Computed values

rhombohedral germylpotassium in R3m, no. 160 by r2SCAN => atomic volume 19 Å³/atom
tetragonal Ba(OH)Cl·2H2O in P4/nmm, no. 129 by r2SCAN+rVV10 => atomic volume 11 Å³/atom
tetragonal Ta4NiSi in P4/mcc, no. 124 by r2SCAN+rVV10 => atomic volume 16 Å³/atom
orthorhombic Ca3AlSb3 in Pnma, no. 62 by r2SCAN+rVV10 => atomic volume 29 Å³/atom
Li2Fe2(PO4)(P2O7) in Amm2 by r2SCAN+U => atomic volume 11 Å³/atom
RbFe2Se3 in Cmcm by r2SCAN+rVV10 => atomic volume 26 Å³/atom
monoclinic TiMn3P2 in P2_1/m, no. 11 by r2SCAN => atomic volume 13 Å³/atom
orthorhombic K2NiAs2 in Cmcm, no. 63 by PBE => atomic volume 28 Å³/atom; vs lab value: volume 26.32 Å³/atom (diffraction)
orthorhombic Ir2CdB2 in Fddd, no. 70 by PBE => atomic volume 14 Å³/atom
BaV2O6 in C2/m by r2SCAN+rVV10 => atomic volume 13 Å³/atom
monoclinic CeCdF6 in P2_1/m, no. 11 by r2SCAN => atomic volume 13 Å³/atom
tetragonal Cs2SrBr2Cl2 in I4/mmm, no. 139 by r2SCAN+rVV10 => atomic volume 40 Å³/atom
Mo3Be in Pm-3n by PBE => atomic volume 14 Å³/atom
tetragonal Li2FeAgAs2 in P-4m2, no. 115 by r2SCAN => atomic volume 17 Å³/atom
rhombohedral LiC3O6(PF6) in R-3, no. 148 by r2SCAN => atomic volume 13 Å³/atom
orthorhombic YCuAl2 in Cmcm, no. 63 by r2SCAN => atomic volume 18 Å³/atom